{"compound": "ZnSc4N3", "space_group": "P63/mmc", "method": "r2SCAN, from the optical spectrum", "plasma energy of the free electrons [eV]": 3.05}
{"compound": "Hf3C2As", "space_group": "P63/mmc", "system": "wavelength: 550, thickness: 10", "method": "r2SCAN, from the optical spectrum", "plasma energy of the free electrons [eV]": 4.42}
{"compound": "Sr2CoOsO6", "space_group": "I4/m", "method": "r2SCAN, from the optical spectrum", "plasma energy of the free electrons [eV]": 1.60}
{"compound": "Zr4CN3", "space_group": "R-3m", "method": "r2SCAN, from the optical spectrum", "plasma energy of the free electrons [eV]": 6.98}
{"compound": "Zr5In4", "space_group": "P63/mcm", "system": "wavelength: 1550, thickness: 10", "method": "PBEsol, from the optical spectrum", "plasma energy of the free electrons [eV]": 2.72}
{"compound": "MnFeGa2", "space_group": "P4/mmm", "method": "r2SCAN+rVV10, from the optical spectrum", "plasma energy of the free electrons [eV]": 3.41}
{"compound": "LaAl", "space_group": "Cmcm", "method": "r2SCAN, from the optical spectrum", "plasma energy of the free electrons [eV]": 2.63}
{"compound": "Ta3AlC4", "space_group": "Pm-3m", "method": "r2SCAN, from the optical spectrum", "plasma energy of the free electrons [eV]": 6.49}
{"compound": "Pd8Te", "space_group": "I4/mmm", "method": "r2SCAN, from the optical spectrum", "plasma energy of the free electrons [eV]": 4.37}
{"compound": "HoGeSi", "space_group": "Cmcm", "method": "r2SCAN, from the optical spectrum", "plasma energy of the free electrons [eV]": 5.43}
{"compound": "NbCo2B", "space_group": "P21/c", "system": "wavelength: 920, thickness: 10", "method": "PBEsol, from the optical spectrum", "plasma energy of the free electrons [eV]": 2.31}
{"compound": "Ta2Cr2C3", "space_group": "C2/m", "system": "wavelength: 555, thickness: 200", "method": "PBEsol, from the optical spectrum", "plasma energy of the free electrons [eV]": 3.29}
{"compound": "Sc3Zr2Sb3", "space_group": "P63/mcm", "method": "r2SCAN+rVV10, from the optical spectrum", "plasma energy of the free electrons [eV]": 3.03}
{"compound": "Y5Se7", "space_group": "C2/m", "method": "r2SCAN+rVV10, from the optical spectrum", "plasma energy of the free electrons [eV]": 2.04}
{"compound": "2Ha-tantalum diselenide", "system": "wavelength: 775, thickness: 10", "experiment": "plasma energy = 0.746 eV (along c, from the spectral weight below 2,000 cm⁻¹, by infrared reflectivity, on a single crystal)", "method": "r2SCAN, from the optical spectrum", "plasma energy of the free electrons [eV]": 2.80}
{"compound": "Y3Pd6Zn2", "space_group": "Im-3m", "method": "r2SCAN, from the optical spectrum", "plasma energy of the free electrons [eV]": 2.71}
{"compound": "Ta3Al", "space_group": "Cmcm", "method": "r2SCAN, from the optical spectrum", "plasma energy of the free electrons [eV]": 2.90}
{"compound": "Na3Cd4", "space_group": "Immm", "method": "r2SCAN+rVV10, from the optical spectrum", "plasma energy of the free electrons [eV]": 6.35}
{"compound": "SrBiSb", "space_group": "Cmcm", "method": "r2SCAN+rVV10, from the optical spectrum", "plasma energy of the free electrons [eV]": 4.62}
{"compound": "InZr2Te4", "space_group": "C2/m", "method": "r2SCAN, from the optical spectrum", "plasma energy of the free electrons [eV]": 2.58}
{"compound": "SrRu2O8", "space_group": "R-3", "method": "r2SCAN, from the optical spectrum", "plasma energy of the free electrons [eV]": 0.63}
{"compound": "Mg2ZrIn4", "space_group": "I4/mmm", "method": "r2SCAN, from the optical spectrum", "plasma energy of the free electrons [eV]": 5.34}
{"compound": "FeCo4Ga", "space_group": "P3m1", "method": "r2SCAN, from the optical spectrum", "plasma energy of the free electrons [eV]": 6.19}
{"compound": "Al11Se16", "space_group": "P-4m2", "method": "r2SCAN, from the optical spectrum", "plasma energy of the free electrons [eV]": 2.23}
{"compound": "Sc3Rh4", "space_group": "R-3", "method": "r2SCAN+rVV10, from the optical spectrum", "plasma energy of the free electrons [eV]": 2.83}
{"compound": "TiTc2Sb", "space_group": "Fm-3m", "method": "r2SCAN+rVV10, from the optical spectrum", "plasma energy of the free electrons [eV]": 4.29}
{"compound": "Zr5O2", "space_group": "C2/c", "method": "r2SCAN, from the optical spectrum", "plasma energy of the free electrons [eV]": 2.00}
{"compound": "Zr3TlS", "space_group": "Pm-3m", "method": "r2SCAN, from the optical spectrum", "plasma energy of the free electrons [eV]": 3.24}
{"compound": "L21 Ni2VAl", "method": "r2SCAN, from the optical spectrum", "plasma energy of the free electrons [eV]": 3.57}
{"compound": "Th2IrBr2", "space_group": "R-3m", "method": "r2SCAN, from the optical spectrum", "plasma energy of the free electrons [eV]": 2.42}
{"compound": "NdFe2Al", "space_group": "Pmma", "method": "r2SCAN+rVV10, from the optical spectrum", "plasma energy of the free electrons [eV]": 3.11}
{"compound": "NiAs-type ScTe", "space_group": "P63/mmc", "system": "wavelength: 633, thickness: 10", "method": "r2SCAN, from the optical spectrum", "plasma energy of the free electrons [eV]": 3.13}